Q: What does DFT-PBEsol give for HfNb4C2N3 [R3m] (+1.6% biaxial strain in the (0001) plane)?
A: The a is 3.183 Å, the c lattice constant is 37.95 Å, the theoretical density is 9.218 g/cm3, the average nearest-neighbor distance is 2.212 Å, the smallest first-neighbour distance of nitrogen is 2.181 Å and the longest N bond length in the first coordination shell is 2.277 Å.

Q: What does MACE-MPA-0+D3(BJ) (machine-learned potential) give for ScAl5N6 [R32, rhombohedral]?
A: The compression modulus is 212 GPa.

Task: estimate the DFT-PBEsol result for Fe7NiB4 [Amm2] (at 2.5 GPa).
Answer: net magnetization 1.1 μB/atom

Task: estimate the DFT (LDA) result for tetragonal GeS2 [I-42d, tetragonal] (-1.5% biaxial strain in the (110) plane).
Answer: calculated band-gap energy 2.2 eV
As measured, unstrained GeS2 (phase not stated) has a band gap of 3.4 eV.

Q: What does PBE+D3(BJ) give for CdZn5S6 [P3m1] (at 0.5 GPa)?
A: The directional harmonic mean hole mass ⟨1/mh*⟩⁻¹ is 0.602 m₀.

Q: What does BLYP+U give for cubic MoO3 (on the lattice of ReO3)?
A: The softest optical mode frequency at q = 0 (negative if unstable) is -373.6 cm^-1.

Q: What does MACE-MPA-0 (machine-learned potential) give for MgCdZn2O4 [P3m1] (P3m1 order with 30% unlike pairs)?
A: The energy measured from that of the P3m1 ordering with an unlike-pair fraction of 20% is -5.834 meV per atom.

Task: estimate the MACE-MPA-0 (machine-learned potential) result for anatase-type ZrO2 [I41/amd].
Answer: atomic volume 15 Å³ per atom
Experiment gives ZrO2 (P21/c) a volume of 11.74 Å³/atom (diffraction).

Task: estimate the vdW-DF-cx result for MgSn5O6 [P4mm, tetragonal] (+1.5% biaxial strain in the (001) plane).
Answer: directional harmonic mean hole mass ⟨1/mh*⟩⁻¹ 1.775 m₀

Q: What does DFT-PBEsol give for Sn3Ge3N8 [R3, rhombohedral]?
A: The average electron effective mass is 0.13 m₀.

Q: What does DFT-PBE give for GaAlAsSb [P3m1, trigonal] (-0.5% biaxial strain in the (0001) plane)?
A: The strain along the (0001) plane normal is 0.205 %.

Q: What does DFT (LDA) give for SiGe3 [P-4m2, tetragonal] (+1.2% biaxial strain in the (001) plane)?
A: The atomic volume is 22 Å³ per atom.

Task: estimate the DFT-PBE result for MgMn6Sn6 [P6/mmm, hexagonal] (spins alternating (10-11) planes).
Answer: theoretical density 7.488 g/cm3 and average nearest-neighbor distance 2.775 Å

Q: What does PET-OMat-S (machine-learned potential) give for RuCoAl2 [I4/mmm]?
A: The atomic volume is 13 Å³ per atom.

Task: estimate the MACE-MPA-0 (machine-learned potential) result for ZrPtSi [Pnma, orthorhombic] (+3% biaxial strain in the (001) plane, other dimensions held) (remark: without LO-TO splitting).
Answer: highest-frequency Γ mode without LO–TO splitting 299 cm^-1

Q: What does PBE+D3(BJ) give for BiSb3Te6 [R3m, rhombohedral] (+1.2% uniaxial strain along [1-100])?
A: The a is 4.338 Å, the c lattice constant is 59.57 Å, the theoretical density is 6.929 g/cm3, the average nearest-neighbor distance is 3.051 Å, the smallest first-neighbour distance of bismuth is 3.062 Å and the longest Bi bond length in the first coordination shell is 3.236 Å.

Q: What does DFT (LDA) give for B2 MgLi?
A: The atomic volume is 19 Å³ per atom.

Q: What does DFT-PBEsol give for Fe9PtNi2 [P4/mmm, tetragonal]?
A: The net magnetization is 2.1 μB/atom.

Q: What does DFT (LDA) give for NiAs-type CrTe [P6_3/mmc, hexagonal] (-1.2% biaxial strain in the (11-20) plane)?
A: The atomic volume is 21 Å³ per atom.
When unstrained CrTe (P63/mmc) is measured, the volume is 21.31 Å³/atom (diffraction).

Q: What does DFT-PBEsol give for SmNiFeGa2 [I-4m2, tetragonal] (remark: not the ground state)?
A: The ΔHf is -0.3 eV atom⁻¹.

Task: estimate the DFT (LDA) result for ScGe2SbS5 [P3m1, trigonal].
Answer: ΔHf -0.9 eV atom⁻¹

Task: estimate the RPBE result for ZnO [F-43m, cubic] (+2% biaxial strain in the (111) plane).
Answer: atomic volume 13 Å³ per atom
Experimentally, unstrained ZnO (P63mc) has a volume of 11.90 Å³/atom (298 K, diffraction).

Task: estimate the DFT-PBE result for InGaAsSb [R3m].
Answer: atomic volume 30 Å³ per atom

Q: What does DFT (r2SCAN) give for Ge [P6_3/mmc, hexagonal] (remark: doubtful)?
A: The mean Fermi velocity ⟨vF⟩ is 13.77 10⁵ m/s.